Calculated properties

δ-WN (space group P-6m2)
functional: r2SCAN
K0: 402 GPa
observed: bulk modulus 342 GPa (powder, hydrostatic volume compression)

MgCu4Si (space group F-43m)
functional: r2SCAN
K0: 124 GPa

CrCoB2 (space group Pmmn)
functional: PBE
K0: 301 GPa

CaSc2ON2 (space group I4/mmm)
functional: r2SCAN
K0: 165 GPa

Ta5Ni4Os3 (space group P4/mmm)
functional: r2SCAN
K0: 276 GPa

LaMgGa (space group P-62m)
functional: r2SCAN
K0: 53 GPa

TaRhPt2 (space group Cmcm)
functional: r2SCAN
K0: 288 GPa

Li2ZnGe (space group F-43m)
functional: r2SCAN
K0: 56 GPa

PtBe4Al (space group F-43m)
functional: r2SCAN
K0: 166 GPa

AlVN2 (space group P63/mmc)
functional: r2SCAN
K0: 311 GPa

ZrOsSi (space group Ima2)
functional: r2SCAN
K0: 226 GPa

HfAsTe (space group Immm)
functional: r2SCAN
K0: 71 GPa

Ta7Os2Sn (space group R-3m)
functional: r2SCAN
K0: 235 GPa

Gd2Pt2Zn (space group Cmmm)
functional: r2SCAN
K0: 82 GPa

fluorite-type CrH2
functional: PBE
K0: 148 GPa

BaPb(CN2)2 (space group R-3m)
functional: r2SCAN
K0: 57 GPa

RbNbO3 (space group P4mm)
functional: r2SCAN
K0: 62 GPa

Cu2ZnGeTe4 (space group I-4)
functional: r2SCAN+rVV10
K0: 57 GPa

LuMgPt2 (space group Fm-3m)
functional: r2SCAN
K0: 129 GPa

rutile TiO2 (space group P4_2/mnm)
functional: PBE
K0: 208 GPa
observed: bulk modulus 222 GPa (rutile, K' fixed at 4, high-pressure X-ray diffraction)

Li2PbS3 (space group Cmc2_1)
functional: r2SCAN+rVV10
K0: 33 GPa

CaCo3(P2O7)2 (space group P21/c)
functional: r2SCAN+U
K0: 102 GPa

Ce2Os3Pt (space group P6_3/mmc), non-spin-polarized
functional: PBE
K0: 188 GPa

KSnAs (space group P6_3mc)
functional: r2SCAN+rVV10
K0: 31 GPa